DFT results

Formula	Symmetry	System	Functional	Remark	Result	expt.
monoclinic Co2GePd2Si3	Pm, no. 6	-	RPBE	-	D(E) averaged from about 0.2 eV below to about 0.2 eV above E_F 0.349 states/eV per atom	-
hexagonal MoTe4V	P-6m2, no. 187	-	rev-vdW-DF2	-	theoretical density 7.226 g/cm^3; mean nearest-neighbour distance 2.716 angstrom; cell parameter a 3.559 angstrom; cell length c 13.77 angstrom; mean distance between the vanadium site and the 6 closest atoms 2.698 angstrom	-
rhombohedral CaHfLa2Zn4	R-3m, no. 166	+1% axial strain in the [0001] direction	PBE	-	D(E) averaged from about 0.2 eV below to about 0.2 eV above E_F 0.975 states/eV per atom; strain energy 0.678 meV per atom; uniaxial stress (tension positive) 0.822 GPa	-
C	-	sheet, -1.6% biaxial strain in its plane	PBEsol	without LO-TO splitting	maximum zone-center phonon frequency (no LO-TO splitting) 1686 1/cm	-
trigonal CGe3	P3m1, no. 156	-	GFN1-xTB (tight binding)	-	single-crystal elastic constant C44 35.92 GPa	-
rhombohedral AgIn2	R3m, no. 160	+1.5% axial strain in the [11-20] direction	LDA	doubtful: the cells may differ in a second way, such as a distortion that only some of them made, so their differences needn't come from the stated change	D(E) averaged from about 0.2 eV below to about 0.2 eV above E_F 0.351 states/eV per atom; strain energy -4.746 meV per atom; uniaxial stress (tension positive) 0.697 GPa	-
orthorhombic S2Si	-	-	PET-OMAD-S+D3(BJ) (machine-learned potential)	-	softest optical mode frequency at q = 0 (negative if unstable) 91.65 1/cm	-
trigonal MoS3SeTi	P3m1, no. 156	-	PBE+D3(BJ)	doubtful	D(E) averaged from about 0.2 eV below to about 0.2 eV above E_F 0.269 states/eV per atom	-
double perovskite LiO6ReSr2	Fm-3m, no. 225	+2% axial strain in the [111] direction	PET-MAD-S 1.6 (machine-learned potential)	-	cell volume per atom 12.2 Å3/atom	-
monoclinic HfMo2N3	C2/m, no. 12	C2/m atomic arrangement with 50% mixed pairs	PBE	-	E_form -0.78 eV atom⁻¹	-
hexagonal CuZr	P-6m2, no. 187	-	PBE	-	E_form 0.15 eV atom⁻¹	-
TiCrO3	R32	+2% biaxial strain in the (0001) plane	PBE	-	cell volume per atom 10.4 Å3/atom	-
tetragonal CoF2	P4_2/mnm, no. 136	-	PBEsol	-	cell parameter a 4.616 angstrom; cell length c 3.189 angstrom; theoretical density 4.738 g/cm^3; mean nearest-neighbour distance 1.980 angstrom; d_min(Co–first shell) 1.980 angstrom; longest Co–X distance (X = first-shell neighbor) 2.047 angstrom	a = 4.695, c = 3.182 Å (rutile, 300 K), density = 4.46 g/cm³ (tetragonal)
tetragonal ordered Sn0.125Si0.375Ge0.5	I-42m, no. 121	-	r2SCAN	without LO-TO splitting	maximum zone-center phonon frequency (no LO-TO splitting) 406 1/cm	-
trigonal CrF6LiTl	P-3, no. 147	-	r2SCAN	-	highest spin moment of any atom 2.800 μ_B	-
monoclinic ordered PtGe0.125Si0.875	Pm, no. 6	-	PBEsol	-	d_min(Pt–first shell) 2.406 angstrom; longest Pt–X distance (X = first-shell neighbor) 2.967 angstrom	-
trigonal CGe5Pb2Si4	P3m1, no. 156	-	r2SCAN	-	cell volume per atom 22.0 Å3/atom	-
HgZn5S3Se3	P3m1	-	Stillinger-Weber (force field)	-	softest optical mode frequency at q = 0 (negative if unstable) 36.63 1/cm	-
hexagonal MoS2Te2W	P-6m2, no. 187	+4.5% equibiaxial strain in (0001), other strain components zero	PBE+D3(BJ)	-	mean nearest-neighbour distance 2.603 angstrom; d_min(W–first shell) 2.723 angstrom; longest W–X distance (X = first-shell neighbor) 2.723 angstrom	-
tetragonal GeHfZn2	P4/mmm, no. 123	-	PBE	-	cell volume per atom 16.6 Å3/atom	-
trigonal N2SnZn	P3m1, no. 156	-	HSE03	-	computed band-gap energy 0.00 eV	-
monoclinic FeLi2S4V	C2/m, no. 12	-	SevenNet-0 (machine-learned potential)	without LO-TO splitting	maximum zone-center phonon frequency (no LO-TO splitting) 296 1/cm	-
trigonal GeMgN2	P3m1, no. 156	-	r²SCAN+D3(BJ)	-	computed band-gap energy 0.65 eV	GeMgN2 (Pna21): band gap = 4.28 eV (film, optical transmittance)
monoclinic GeHf2Nb2Si3	Pm, no. 6	-	SevenNet-l3i5 (machine-learned potential)	-	E_form -0.66 eV atom⁻¹	-
hexagonal N6Nb2Ta3V	P-6, no. 174	+1% axial strain in the [0001] direction	PET-OMAD-S (machine-learned potential)	-	cell volume per atom 11.0 Å3/atom	-
W2TeO9	Cmmm	at 2.5 GPa	PBE	-	cell parameter a 7.411 angstrom; unit-cell parameter b 12.71 angstrom; cell length c 3.815 angstrom; theoretical density 5.909 g/cm^3; mean nearest-neighbour distance 1.909 angstrom; d_min(O–first shell) 1.907 angstrom	-
SiO2	C2/c	-2.25% uniaxial strain along [100]	r2SCAN	doubtful	harmonic mean of the directional hole effective masses 2.680 m_e	-
monoclinic AlO7ScSi2	C2, no. 5	-	PBEsol	doubtful	harmonic mean of the directional hole effective masses 2.741 m_e	-
monoclinic MnPS3	C2/m, no. 12	-0.75% axial strain in the [010] direction	LDA	-	conduction-band effective mass 1.43 m_e	-
Cs2NaCoF6	R-3m	+1% biaxial strain in the (0001) plane, other dimensions held	PBEsol	-	net magnetization 0.40 μB/atom	-
Ta2VMn	P2/m	+2% biaxial strain in the (001) plane	MACE-MPA-0 (machine-learned potential)	-	cell volume per atom 15.6 Å3/atom	-
rhombohedral As2Cu4K	R-3m, no. 166	(0001) plane strained biaxially by -1.5%	PET-OMAD-S (machine-learned potential)	-	cell volume per atom 17.1 Å3/atom	-